DFT results

Hf4Zr2Sn3N4 [P-6m2]; r2SCAN meta-GGA; ΔE_f -1.24 eV atom⁻¹
9R-SiC [R3m]; HSE06 hybrid DFT; ΔE_f -0.28 eV atom⁻¹; vs experimental value: SiC (F-43m): formation enthalpy = -73.1 kJ/mol (give or take 0.033, at 298 K)